Simulation summary

Formula	Space group	Theory	Remark	Magnetization M [μB/atom]	measured
CrNa$_3$O$_8$P$_2$	C2/c, No. 15	DFT (r2SCAN)	-	0.21	saturation moment per atom 0.2071 μB (powder, in a saturating field, 1.6 K, pulsed-field magnetisation scaled to SQUID data)
C14 Mn$_2$Ta	-	revTPSS	doubtful	0.40	-